Calculated properties

Formula & Symmetry & Case & expt. & Method & Remark & Result \\
\hline
HgNa$_{2}$SSe$_{3}$Sn & Cm & - & - & r²SCAN & - & softest optical mode frequency at q = 0 (negative if unstable) 29.44 cm-1 \\
CoP$_{2}$Si & C2 & - & - & LAK & - & electronic density of states near the Fermi level (within about 0.4 eV) 0.478 states/eV per atom \\
Ca3Zn2P4 & C2/m & - & - & DFT-LDA & doubtful: it includes the strain energy of another functional's geometry & enthalpy of formation -0.9 eV/atom \\
C$_{5}$Mo$_{2}$Si$_{3}$ & R3m & - & - & revTPSS & doubtful: it includes the strain energy of another functional's geometry & enthalpy of formation 0.0 eV/atom \\
barium molybdenum oxide Ba$_{3}$MoO$_{6}$ & C2/m & - & - & GGA-PBEsol & without LO-TO splitting & highest optical phonon frequency at Γ 746 cm-1 \\
Al$_{2}$As$_{3}$In$_{2}$P & Amm2 & - & - & r²SCAN & without LO-TO splitting & highest optical phonon frequency at Γ 387 cm-1 \\
RbBa2TaO5 & Immm & +1.6% biaxial strain in the (010) plane, other dimensions held & - & GGA-PBEsol & - & strain energy per atom 6.580 meV atom⁻¹; mean in-plane stress σ$_{∥}$ (positive = tensile) 3.623 GPa \\
HgMoO4 & C2/c & -1.2% biaxial strain in the (100) plane & - & HSE06+BSE & - & binding energy of the first direct exciton 0.546 eV; refractive index at 589 nm including excitonic effects 2.396 \\
BGaLi$_{2}$Se$_{4}$ & I$\bar{4}$ & in the Li$_{2}$GaBS$_{4}$ lattice & - & r²SCAN & - & mean nearest-neighbour (NN) spacing 2.140 Å; average distance from the Se site to its first coordination shell 2.014 Å \\
chromium palladium platinum nitride Cr$_{6}$PdPtN$_{2}$ & Fm$\bar{3}$m & +4.5% [001]/[110] shear strain & - & PBEsol+DMFT & - & largest long-lived d-shell local moment in the paramagnetic state 1.061 Bohr magnetons; largest instantaneous d-shell magnetic moment 2.318 Bohr magnetons; quasiparticle mass renormalisation 2.145 \\
TaPd$_{2}$Al intermetallic & P4/mmm & - & - & SCAN+rVV10 & - & V/N 15 Å³/atom \\
IrNiCu & I4mm & at 7.5 GPa & - & r²SCAN & - & theoretical bandgap energy 0.0 eV \\
CdZn4SeTe4 & R3m & - & - & Stillinger-Weber (force field) & - & K$_{0}$ 54 GPa \\
monoclinic LuVS4 & C2/c, No. 15 & in the LuNbS4 lattice & - & r²SCAN & without LO-TO splitting & highest optical phonon frequency at Γ 418 cm-1 \\
magnesium boride Mg$_{2}$B & P$\bar{3}$m1 & - & - & OFR2 & - & electronic density of states near the Fermi level (within about 0.2 eV) 0.286 states/eV per atom \\
As$_{2}$In$_{3}$Sb & P3m1 & - & - & PET-OMat-S (machine-learned potential) & - & enthalpy of formation -0.2 eV/atom \\
BiGa$_{3}$InP$_{3}$ & R3m & - & - & PET-OMAD-S (machine-learned potential) & - & softest optical mode frequency at q = 0 (negative if unstable) 33.00 cm-1 \\
CaLa2Ga3 & P4/mmm & - & - & MACE-MPA-0 (machine-learned potential) & - & softest optical mode frequency at q = 0 (negative if unstable) 58.75 cm-1 \\
Al2Ga2P3As & P3m1 & - & - & DFT-LDA & - & enthalpy of formation -0.5 eV/atom \\
titanium platinum phosphide TiPt$_{5}$P & P4/mmm & - & - & PET-OMat-S (machine-learned potential) & - & enthalpy of formation -0.7 eV/atom \\
niobium titanium molybdenum sulfide NbTiMoS$_{6}$ & P3m1 & - & - & GFN1-xTB (tight binding) & doubtful: it relaxed to a cell whose proportions differ from the given one's by over 8% & V/N 17 Å³/atom \\
YZnSn$_{2}$ intermetallic & P4/nmm & under biaxial strain of -0.5% in the (001) plane & - & r²SCAN & - & relative change in the (001) interplanar spacing 0.491 % \\
CaF2-type nickel disilicide & - & +4.5% [110]/[001] shear strain & - & GFN1-xTB (tight binding) & without LO-TO splitting & highest optical phonon frequency at Γ 211 cm-1 \\
La$_{4}$P$_{3}$Se & I4/mmm & - & - & SevenNet-0 (machine-learned potential) & - & softest optical mode frequency at q = 0 (negative if unstable) 66.94 cm-1 \\
AlNbO4 & I41md & - & - & AM05 & - & enthalpy of formation -2.9 eV/atom \\
rubidium gold oxide RbAuO$_{2}$ & Cmcm & - & volume 20.89 Å³/atom (diffraction) & HSE & - & V/N 22 Å³/atom \\
Y4BNS2 & P2/m & - & - & rev-vdW-DF2 & - & V/N 19 Å³/atom \\
indium gallium phosphide In$_{4}$Ga$_{3}$P$_{7}$ & R3m & - & - & GGA-PBEsol & doubtful & ε(0) 14 \\
CuAl2-type CuIn$_{2}$ & - & +1.5% [001]/[100] shear strain & - & GGA-PBEsol & - & softest optical mode frequency at q = 0 (negative if unstable) 73.47 cm-1 \\
AcN$_{4}$PZn$_{2}$ & I$\bar{4}$2m & under biaxial strain of +2.25% in the (100) plane & - & r2SCAN+rVV10 & - & theoretical bandgap energy 1.7 eV \\
F$_{3}$H$_{2}$P & Cmcm & under 0.5 GPa & - & rVV10 & - & theoretical bandgap energy 6.2 eV \\
Li$_{2}$MgHgBi$_{2}$ intermetallic & P$\bar{4}$m2 & - & - & PET-OMAD-S (machine-learned potential) & - & stiffness matrix element C44 20.97 GPa; Voigt-Reuss-Hill Poisson ratio ν$_{VRH}$ 0.288; longitudinal wave speed c$_{L}$ in a polycrystal 2.907 km s⁻¹; aggregate shear-wave velocity V$_{S}$ 1.586 km s⁻¹; Θ$_{D}$ (elastic) 177.4 K \\